Hg7S5Se2 (I-4m2) by PET-MAD-S 1.6+D3(BJ) (machine-learned potential) → average volume per atom 26.7 Å³/atom
Ga₄C (P4̄3m) by rev-vdW-DF2 → average volume per atom 16.3 Å³/atom
Ba₆AgIn (P6̄m2) by r2SCAN meta-GGA → average volume per atom 44.4 Å³/atom
antifluorite Li₂S (Fm3̄m) by DFT (PBE) → average volume per atom 15.5 Å³/atom [observed: volume 15.62 Å³/atom (diffraction)]
Cd4HgS5 (I-4m2) by MACE-MPA-0 (machine-learned potential) → average volume per atom 26.5 Å³/atom
Ag₅CdPb₂ (Pmm2) by r2SCAN meta-GGA → average volume per atom 20.9 Å³/atom
CsCaIBr₂ (P4/mmm) by r2SCAN meta-GGA → average volume per atom 40.6 Å³/atom
ordered Ga₀.₅Al₀.₅Sb (P3m1), (112̄0) biaxial strain, ε = -3% by DFT-LDA → average volume per atom 27.0 Å³/atom
MnO (R3̄m), uniaxial strain ε = -1% along [112̄0] by DFT (PBEsol) → average volume per atom 10.4 Å³/atom [observed: unstrained MnO (Fm-3m): volume 10.98 Å³/atom (diffraction)]
BN (F4̄3m), (111) biaxial strain, ε = -1.5% by CHGNet 0.3.0 (machine-learned potential) → average volume per atom 5.8 Å³/atom [observed: unstrained BN (F-43m): volume 5.91 Å³/atom (diffraction)]
ScCu₂GaO₄ (P3̄m1) by MACE-MPA-0 (machine-learned potential) → average volume per atom 12.4 Å³/atom
In2NiSn (P3m1), at 4 GPa by MACE-MPA-0 (machine-learned potential) → average volume per atom 21.1 Å³/atom
nickeline (NiAs), initial space group P63/mmc by revPBE → average volume per atom 15.0 Å³/atom [observed: volume 14.07 Å³/atom (diffraction)]
Ti₂N₂O (Cmc2₁) by DFT (PBE) → average volume per atom 16.7 Å³/atom
Ti2W3 (Fmmm), -0.75% biaxial strain in the (010) plane by PBE+D3(BJ) → average volume per atom 15.5 Å³/atom
RbCuAlN₂ (P4̄m2), (001) biaxial strain, ε = +1% by DFT (PBE) → average volume per atom 17.5 Å³/atom
Mg2MnB6 (C2/m) by MACE-MPA-0 (machine-learned potential) → average volume per atom 8.8 Å³/atom
Hf₄AlN₃ (P6₃/mmc), (0001) biaxial strain, ε = +0.5% by DFT (PBEsol) → average volume per atom 13.4 Å³/atom
MnCoSb (F4̄3m) by DFT (PBE) → average volume per atom 16.3 Å³/atom
PbSn₄Se₅ (I4/mmm), (001) biaxial strain, ε = +1.6% by optB88-vdW → average volume per atom 30.0 Å³/atom
ScCuS₂ (P3m1), uniaxial strain ε = -2.4% along [0001] by MACE-MPA-0 (machine-learned potential) → average volume per atom 18.2 Å³/atom [observed: unstrained ScCuS2 (P3m1): volume 18.40 Å³/atom (diffraction)]
Li₂VNbO₆ (R3) by CHGNet 0.3.0 (machine-learned potential) → average volume per atom 10.5 Å³/atom
B3 ZnO by PW91 → average volume per atom 12.2 Å³/atom [observed: ZnO (P63mc): volume 11.90 Å³/atom (298 K, diffraction)]
CoNi3Si8 (C2/m), -0.75% biaxial strain in the (010) plane by GFN1-xTB (tight binding) → average volume per atom 14.5 Å³/atom